Simulation summary

Task: estimate the GGA-PBEsol result for the (101) surface of Sn4NiIr in P4/mmm (film thickness 14.5 Å).
Answer: N(E) within ~0.2 eV of EF 0.335 states/eV per atom

Q: What does PBEsol+DMFT give for PtCo2Hf3Ge3 in Amm2?
A: The maximum PM-phase persistent d-shell moment is 0.352 Bohr magnetons, the instantaneous d-shell moment (maximum over sites) is 1.457 Bohr magnetons and the quasiparticle mass enhancement is 1.342.

Q: What does optB88-vdW give for the (100) surface of Zn3Pd in I4/mmm (film thickness 5.7 Å)?
A: The vacuum work function is 4.42 eV.

Task: estimate the r²SCAN result for lithium-site iron in α-Li2O (1 of 32 replaced).
Answer: total magnetization of the cell 3 Bohr magnetons and largest local spin magnetic moment μ_spin 2.478 Bohr magnetons

Q: What does DFT-LDA give for GaFeMn2 in Fm-3m (remark: doubtful: it includes the strain energy of another functional's geometry)?
A: The ΔHf is -0.02 eV atom⁻¹.

Task: estimate the EAM (force field) result for Ni3Co in R-3m.
Answer: Voigt–Reuss–Hill shear modulus 79.56 GPa, Young's modulus (Voigt–Reuss–Hill average) 207.9 GPa, elastic constant C11 313.0 GPa, elastic constant C12 125.3 GPa, elastic constant C13 100.6 GPa and elastic constant C33 335.1 GPa

Task: estimate the r²SCAN result for Nb2Ta6Ti in P-3m1.
Answer: volume 17.9 Å³ per atom

Q: What does GGA-PBEsol give for the (110) surface of ScPtAgZn in F-43m (4.5 Å film)?
A: The specific surface energy is 1.23 J/m2.

Task: estimate the GGA-PBEsol result for the (111) surface of L12 Pt3Cr (film thickness 4.5 Å).
Answer: specific surface energy 2.07 J/m2

Task: estimate the HSE result for the (001) surface of Y3Ge2Si2 in C2/m (film thickness 6.7 Å).
Answer: computed Eg 0.00 eV

Q: What does GGA-PBEsol give for the (100) surface of Zr2Hf2CN in Cmmm (film thickness 7.5 Å)?
A: The specific surface energy is 2.25 J/m2.

Task: estimate the r²SCAN result for sulfur-site antimony (site 2 of 3) in Ag3PS4 in Pmn21 (1 of 16 replaced).
Answer: lattice parameter along the a axis 7.699 Å, unit-cell parameter b 6.795 Å, lattice parameter c 6.650 Å, avg. dopant–NN distance 2.524 Å and relative change in volume per atom 1.420 %

Task: estimate the HSE result for oxygen-site sulfur (site 3 of 3) in double perovskite PtZnLa2O6 (1 of 24 replaced).
Answer: lattice parameter along the a axis 5.601 Å, unit-cell parameter b 5.811 Å, lattice parameter c 9.704 Å, doped-site bond distance d_avg, averaged over the 2 nearest neighbours 2.250 Å and relative change in volume per atom 2.948 %

Task: estimate the HSE result for the (110) surface of CsCl-type UAs (film thickness 7.3 Å).
Answer: N(E) within ~0.2 eV of EF 0.299 states/eV per atom and degree of spin polarisation around EF 37.05 %

Task: estimate the HSE result for titanium-site silver in TiS in P63/mmc (1 of 18 replaced).
Answer: N(E) within ~0.4 eV of EF 0.431 states/eV per atom

Task: estimate the GGA-PBEsol result for the (001) surface of TlI3 in Pnma (9.6 Å film).
Answer: ionisation energy 6.11 eV

Q: What does PET-OMat-S (machine-learned potential) give for GaFe4W3 in Pmmm?
A: The θD from elastic constants is 316.7 K.

In experiments on Zn2CaP2 (P-3m1), the volume is 19.31 Å³/atom (diffraction).
Q: What does vdW-DF2 give for Zn2CaP2 in P-3m1?
A: The volume is 20.9 Å³ per atom.

Q: What does HSE give for the (100) surface of BaMn2Ge2 in I4/mmm (4.0 Å film)?
A: The net magnetization is 1.60 μ_B/atom.

Task: estimate the HSE03 result for the (100) surface of Ta2MoSi2 in P4/mbm (6.5 Å film) (remark: doubtful: it includes the strain energy of another functional's geometry).
Answer: specific surface energy 2.56 J/m2

Task: estimate the DFT-LDA result for a (001)-oriented film of RuNb2 (≈10 Å thick, Nb → Ta substitution at the outermost Nb sites).
Answer: vacuum work function 4.40 eV

Q: What does GGA-PBEsol give for the (010) surface of CoNi2Te2 in Ibam (15.5 Å film)?
A: The vacuum work function is 4.30 eV.

Q: What does r²SCAN give for Ga2Pd3Mg3 in Cmcm?
A: The lattice parameter along the a axis is 4.183 Å, the unit-cell parameter b is 9.937 Å, the lattice parameter c is 13.11 Å, the calculated density is 6.480 g/cm3, the mean nearest-neighbour distance is 2.591 Å and the minimum nearest-neighbour distance is 2.507 Å.

Task: estimate the DFT-LDA result for the (010) surface of Ge3SSeTe in Cm (film thickness 5.9 Å) (remark: doubtful: it includes the strain energy of another functional's geometry).
Answer: specific surface energy 0.52 J/m2

Task: estimate the HSE result for Pt substituting for Li in LiLa2FeO6 in R-3 (1 in 4) (remark: not the ground state).
Answer: computed maximum gap around the Fermi energy 2.107 eV, computed ε(lowest unoccupied) − ε(highest occupied) 2.107 eV, total magnetization of the cell 15 Bohr magnetons and largest local spin magnetic moment μ_spin 3.363 Bohr magnetons

Q: What does r²SCAN give for the (10-11) surface of Ga3Ba in P63/mmc (film thickness 14.5 Å)?
A: The specific surface energy is 0.61 J/m2.

Task: estimate the r²SCAN result for ZnLiRuZr3 in I4/mmm.
Answer: calculated density 6.858 g/cm3, mean nearest-neighbour distance 2.842 Å, lattice parameter along the a axis 4.658 Å, lattice parameter c 19.96 Å, average distance between Zn and its 8 nearest neighbours 2.880 Å and average distance between Li and its 8 nearest neighbours 2.880 Å

Q: What does HSE give for a two-dimensional structure of InTl5S4 in C2/m (1 ML)?
A: The computed Eg is 1.09 eV.

Task: estimate the optB88-vdW result for the (110) surface of RuIr4 in I4/m (4.3 Å film).
Answer: vacuum work function 5.25 eV

Task: estimate the MACE-MPA-0 (machine-learned potential) result for the (110) surface of Pt2BaSb2 in C2/m (film thickness 4.8 Å).
Answer: specific surface energy 0.47 J/m2

Q: What does r²SCAN give for Pb3Ca5 in P63/mcm?
A: The lattice parameter along the a axis is 9.415 Å, the lattice parameter c is 6.913 Å, the calculated density is 5.144 g/cm3, the mean nearest-neighbour distance is 3.267 Å and the minimum nearest-neighbour distance is 3.223 Å.

Q: What does DFT-LDA give for Ti3Cu2AgS8 in R-3m?
A: The volume is 17.2 Å³ per atom.